| crystal | symmetry | system | expt. | functional | remark | result |
|---|---|---|---|---|---|---|
| Mo8NbTa | Cmmm, no. 65 | - | - | r²SCAN | - | cell volume per atom 16.1 Å³ per atom |
| cubic zirconium mononitride | - | +4.5% shear strain between [001] and [110] | - | r²SCAN | without LO-TO splitting | highest optical phonon frequency at Γ 491 cm⁻¹ |
| Cr2O6Pb | P-31m, no. 162 | - | - | GGA-PBEsol | without LO-TO splitting | highest optical phonon frequency at Γ 638 cm⁻¹ |
| Cs2O2Zn | Ibam, no. 72 | - | - | GGA-PBEsol | doubtful | m_h* (harmonic average over directions) 2.620 m₀ |
| AlN3Sc2 | C2/m, no. 12 | +1.5% shear strain between [010] and [100] | - | HSE | - | lowest optical phonon frequency at Γ (imaginary shown as negative) 101.7 cm⁻¹ |
| Mg4N6NbTa | Cm, no. 8 | +2.4% biaxial strain in the (100) plane | - | r2SCANh | - | computed bandgap 3.91 eV |
| Cu3Pd | R-3m, no. 166 | - | Cu3Pd (P4/mmm): volume 12.50 Å³/atom (diffraction) | PET-OMat-S (machine-learned potential) | - | cell volume per atom 12.8 Å³ per atom |
| Br2HY | P63/mmc, no. 194 | - | - | PBEsol+U+SOC | - | computed smallest valence-to-conduction band gap at the same k-point 3.332 eV |